Crystal & Symmetry & Method & Remark & Result & experiment \\
\hline
PtBeAl$_3$ & #156 & PBE & - & volume 15 Å³ per atom & - \\
MoP$_3$S$_2$ & #10 & r2SCAN+rVV10 & - & net magnetic moment 0.0 μB per atom & - \\
K$_2$MnCrF$_6$ & #139 & r2SCAN & - & density 3.42 g/cm³; energy above competing phases 51 meV/atom; cohesive energy 4.28 eV/atom & - \\
ZnSeO$_3$·H$_2$O & #9 & r2SCAN+rVV10 & - & volume 11 Å³ per atom & - \\
Li$_3$B$_2$O$_4$F & #72 & r2SCAN & - & formation energy -2.6 eV per atom & - \\
ScZrTe2 & P63/mmc & r2SCAN & - & volume 25 Å³ per atom & - \\
RbNaPtP$_2$ & #63 & PBE & - & theoretical band gap 0.6 eV & - \\
K$_2$Fe$_4$O$_7$ & #162 & r2SCAN+rVV10 & - & theoretical band gap 1.3 eV & optical gap = 1.44 eV (powder, UV-visible diffuse reflectance) \\
NaLu$_3$O$_4$I$_2$ & #63 & PBE & - & net magnetic moment 0.0 μB per atom & - \\
Li$_4$AlOsO$_6$ & #5 & r2SCAN & - & net magnetic moment 0.0 μB per atom & - \\
lithium gallium disulfide & #122 & HSE06 & - & theoretical least direct gap 4.26 eV & LiGaS2 (orthorhombic Pna21): band gap = 4.15 eV (single crystal, optical absorption) \\
CeCo3Al6 & #63 & r2SCAN & - & largest atomic moment 0.92 μB; magnetisation 0.02 T; size of the spin polarisation at Fermi level 15 % & - \\
Er$_2$Ir$_3$Si$_5$ & #72 & PBE & - & density 10.55 g/cm³; energy above competing phases -43 meV/atom; states at Fermi level 0.36 per eV per atom & - \\
Mn$_2$Fe$_3$F$_{15}$ & #5 & a test of r2SCAN+U's magnetic order (no splitting calculated) & - & mean altermagnetic splitting in HSE06 0.000 eV & - \\
NaOCN & R3m & PBE & - & shear modulus 7.8 GPa; Young's modulus 21 GPa & - \\
ClOF3 & Cm & diffusion Monte Carlo on cohesion (with LDA's fixed nodes) & - & cohesive energy by diffusion Monte Carlo 1.56 eV per atom & - \\
A15 Nb$_3$In & - & r2SCAN & - & net magnetic moment 0.0 μB per atom & - \\
LiCuVF$_7$ & #2 & r2SCAN+U & - & volume 11 Å³ per atom & - \\
CoFeVO$_4$ & #8 & r2SCAN & the magnetic order is undecided & net magnetic moment 0.0 μB per atom & - \\
FeSeCl$_7$ & #1 & r2SCAN+rVV10 & - & density 2.67 g/cm³; energy above competing phases 3 meV/atom; cohesive energy 2.67 eV/atom & - \\
Ac$_2$MnReO$_6$ & #225 & r2SCAN+U & - & net magnetic moment 0.2 μB per atom & - \\
RbSrPd$_4$Tl$_2$ & #10 & r2SCAN & - & net magnetic moment 0.0 μB per atom & - \\
BaOs2Ge2 & I4/mmm & PBE & - & volume 21 Å³ per atom & - \\
CsLuMnSe3 & Cmcm & r2SCAN+rVV10 & - & net magnetic moment 0.0 μB per atom & - \\
Mn$_5$F$_{12}$ & #149 & r2SCAN+U & - & formation energy -2.8 eV per atom & - \\
NaAgO$_2$ & #12 & r2SCAN & the crystal is unstable & energy to give off O2 0.91 eV per molecule & - \\
Tl2HgF4 & I4/mmm & HSE06 & - & volume 21 Å³ per atom & - \\
NiTa2S5 & Cmcm & r2SCAN & - & net magnetic moment 0.0 μB per atom & - \\
Li$_3$MnNbO$_5$ & #2 & r2SCAN+U & - & theoretical band gap 2.2 eV & - \\
tetragonal perovskite SrTcO$_3$ & - & r2SCAN & - & theoretical band gap 1.3 eV & - \\
TlYTe$_2$ & #194 & HSE06 & - & theoretical least direct gap 2.15 eV & - \\
FeBr$_2$·2H$_2$O & #12 & r2SCAN+U+rVV10 & - & density 3.37 g/cm³; energy above competing phases -26 meV/atom & - \\